{"compound": "LuGaAl2S6", "space_group": "R3m", "method": "PBEsol", "remark": "without LO-TO splitting", "ω_max(Γ) [cm⁻¹]": 526}
{"compound": "rhombohedral PbSnTe₂", "space_group": "R3m, No. 160", "measured": "Pb0.5Sn0.5Te (alloy, cubic rocksalt, Fm-3m): highest zone-centre phonon = 29.04 cm⁻¹ (5 K, inelastic neutron scattering)", "method": "optB88-vdW", "remark": "without LO-TO splitting", "ω_max(Γ) [cm⁻¹]": 129}
{"compound": "tetragonal Au₂CuSi", "space_group": "P4/mmm, No. 123", "method": "PBEsol", "remark": "without LO-TO splitting", "ω_max(Γ) [cm⁻¹]": 179}
{"compound": "cubic ZrNbV₄", "space_group": "F4̄3m, No. 216", "system": "-0.5% uniaxial strain along [111]", "method": "r2SCAN", "remark": "without LO-TO splitting", "ω_max(Γ) [cm⁻¹]": 286}
{"compound": "Mg2H2O3", "space_group": "P-3m1", "system": "-1% uniaxial strain along [11-20]", "method": "HSE06+D3", "remark": "without LO-TO splitting", "ω_max(Γ) [cm⁻¹]": 3988}
{"compound": "monoclinic Mg₄ZnSSeTe₃", "space_group": "Cm, No. 8", "method": "MACE-MPA-0 (machine-learned potential)", "remark": "without LO-TO splitting", "ω_max(Γ) [cm⁻¹]": 313}
{"compound": "monoclinic In₂HfBr₂I₄", "space_group": "C2/m, No. 12", "method": "HSE06", "remark": "without LO-TO splitting", "ω_max(Γ) [cm⁻¹]": 202}
{"compound": "cubic Hf₃Sn", "space_group": "Pm3̄m, No. 221", "method": "SevenNet-l3i5 (machine-learned potential)", "remark": "without LO-TO splitting", "ω_max(Γ) [cm⁻¹]": 128}
{"compound": "2H-niobium(IV) selenide", "space_group": "P6₃/mmc, No. 194", "system": "+3% biaxial strain in the (0001) plane", "method": "HSE06+D3(BJ)", "remark": "without LO-TO splitting", "ω_max(Γ) [cm⁻¹]": 301}
{"compound": "tetragonal YInAl₂N₄", "space_group": "I4̄, No. 82", "system": "+1.5% biaxial strain in the (001) plane", "method": "r2SCAN", "remark": "without LO-TO splitting", "ω_max(Γ) [cm⁻¹]": 688}
{"compound": "monoclinic WV₂S₂Se₄", "space_group": "Cm, No. 8", "system": "on the lattice of WMo2S2Se4", "method": "r2SCAN+D3(BJ)", "remark": "without LO-TO splitting", "ω_max(Γ) [cm⁻¹]": 404}
{"compound": "orthorhombic InPO₄ (indium orthophosphate)", "space_group": "Cmmm, No. 65", "system": "+3.6% shear strain between [010] and [100]", "method": "HSE06", "remark": "without LO-TO splitting", "ω_max(Γ) [cm⁻¹]": 896}
{"compound": "hexagonal YInO₃ (yttrium indate)", "space_group": "P6₃/mmc, No. 194", "system": "on the lattice of LaInO3", "measured": "unstrained YInO3 (P63cm): highest zone-centre phonon = 611 cm⁻¹ (powder, 295 K, Raman)", "method": "HSE06", "remark": "without LO-TO splitting", "ω_max(Γ) [cm⁻¹]": 584}
{"compound": "monoclinic SnTiTe₄", "space_group": "P2/m, No. 10", "system": "at 1.5 GPa", "method": "HSE06+D3(BJ)", "remark": "without LO-TO splitting", "ω_max(Γ) [cm⁻¹]": 278}
{"compound": "YZnPS", "space_group": "R-3m", "method": "r2SCAN+D3(BJ)", "remark": "without LO-TO splitting", "ω_max(Γ) [cm⁻¹]": 317}
{"compound": "cubic VMo₃", "space_group": "Fm3̄m, No. 225", "method": "LDA", "remark": "without LO-TO splitting", "ω_max(Γ) [cm⁻¹]": 279}
{"compound": "tetragonal Ti₂SiAsTe₂", "space_group": "P4̄m2, No. 115", "method": "HSE06+D3(BJ)", "remark": "without LO-TO splitting", "ω_max(Γ) [cm⁻¹]": 379}
{"compound": "monoclinic KSnFI₂", "space_group": "P2₁/m, No. 11", "method": "SevenNet-l3i5+D3(BJ) (machine-learned potential)", "remark": "doubtful: it relaxed to a cell whose proportions differ from the given one's by over 8%; without LO-TO splitting", "ω_max(Γ) [cm⁻¹]": 327}
{"compound": "KTaAs2", "space_group": "I-42d", "system": "+0.8% biaxial strain in the (001) plane", "method": "PBEsol", "remark": "without LO-TO splitting", "ω_max(Γ) [cm⁻¹]": 295}
{"compound": "tetragonal ScAlN₂", "space_group": "P4/nmm, No. 129", "method": "HSE06", "remark": "without LO-TO splitting", "ω_max(Γ) [cm⁻¹]": 815}
{"compound": "tetragonal PdAuMg", "space_group": "I4mm, No. 107", "method": "PBEsol", "remark": "without LO-TO splitting", "ω_max(Γ) [cm⁻¹]": 252}
{"compound": "tetragonal MgHgSe₂", "space_group": "P4̄m2, No. 115", "system": "+3.6% biaxial strain in the (001) plane, other dimensions held", "method": "PET-OMat-S (machine-learned potential)", "remark": "without LO-TO splitting", "ω_max(Γ) [cm⁻¹]": 233}
{"compound": "In2Ga2AsP3", "space_group": "P3m1", "system": "on the lattice of In2Al2AsP3", "method": "r2SCAN", "remark": "without LO-TO splitting", "ω_max(Γ) [cm⁻¹]": 364}
{"compound": "trigonal Ti₃TaGe₂", "space_group": "P3̄m1, No. 164", "method": "PET-MAD-S 1.6 (machine-learned potential)", "remark": "without LO-TO splitting", "ω_max(Γ) [cm⁻¹]": 305}